* C15 TaV2 (Fd-3m), (001) in-plane biaxial strain of -4.5%: GGA-PBEsol volume 14 Å³/atom; vs experimental value: unstrained TaV2 (Fd-3m): volume 15.29 Å³/atom (diffraction)
* ordered Mg0.5Cd0.5S5 (C2/m): PBE+D3(BJ) volume 22 Å³/atom
* α-CsCl (Pm-3m): GGA-PBEsol volume 34 Å³/atom; vs experimental value: volume 34.84 Å³/atom (diffraction)
* ordered Mg0.75Zn0.25O (R-3m), (10-10) in-plane biaxial strain of -2.25%: GGA-PBEsol volume 9 Å³/atom
* hexagonal Li3P (P63/mmc): SevenNet-l3i5 (machine-learned potential) volume 15 Å³/atom; vs experimental value: volume 14.63 Å³/atom (167 K, diffraction)
* B2NP (R3m), (0001) in-plane biaxial strain of -0.8%: DFT-LDA volume 8 Å³/atom
* Mg2PCl (R3m): GGA-PBE volume 26 Å³/atom
* Nb, under 15 GPa: GGA-PBE volume 17 Å³/atom; vs experimental value: Nb (Im-3m) at ambient pressure: volume 17.98 Å³/atom (diffraction)
* ordered Cd0.5Hg0.5Se0.25Te0.75 (Pm): Stillinger-Weber (force field) volume 32 Å³/atom
* alpha-quartz SiO2 (P3221): DFT-LDA volume 11 Å³/atom; vs experimental value: volume 12.55 Å³/atom (diffraction)
* cadmium zinc telluride (Cd2ZnTe3) (P3m1), P3m1 site ordering, fraction of unlike pairs = 17%: MACE-MPA-0 (machine-learned potential) volume 34 Å³/atom
* corundum-type In2O3, (0001) in-plane biaxial strain of +1%: GGA-PBEsol volume 13 Å³/atom; vs experimental value: unstrained In2O3 (R-3c): volume 12.61 Å³/atom (diffraction)